crystal, symmetry, case, measured, method, V/N [A^3/atom]
NaBeSb, P63/mmc, -, volume 23.10 Å³/atom (diffraction), r2SCAN meta-GGA, 23.1
Zr4Co4Ge7, No. 139, -, -, r2SCAN meta-GGA, 15.1
Ca2Rh3Si5, No. 15, -, -, r2SCAN meta-GGA, 16.4
CeMoO4, No. 15, -, -, r2SCAN+U, 12.6
Ho3GaO6, No. 36, -, volume 13.25 Å³/atom (diffraction), r2SCAN meta-GGA, 13.0
α-Ta2C, No. 164, -, "volume 13.77 Å³/atom (293 K, diffraction)", r2SCAN meta-GGA, 13.8
B2 IrAl, Pm-3m, -, -, r2SCAN meta-GGA, 13.4
Li2PdSb, No. 216, -, -, r2SCAN+rVV10, 15.8
Hf6C5H, C2/m, no spin, -, r2SCAN meta-GGA, 12.5
Ba3Nb4O12, No. 229, -, -, r2SCAN meta-GGA, 14.0
AgIn3As2Te2, C2, -, -, HSE06+D3, 29.8
BiTe, P-3m1, -, volume 33.94 Å³/atom (diffraction), DFT-LDA, 32.8
Co15Sn(CO3)16, No. 148, -, -, r2SCAN+U, 9.6
Sr24Hf3VO32, No. 123, -, -, HSEsol, 16.6
BiSb2, No. 164, -, -, r2SCAN+rVV10, 32.4
ZrNbSe4, P2/m, -, -, r2SCAN+rVV10, 23.6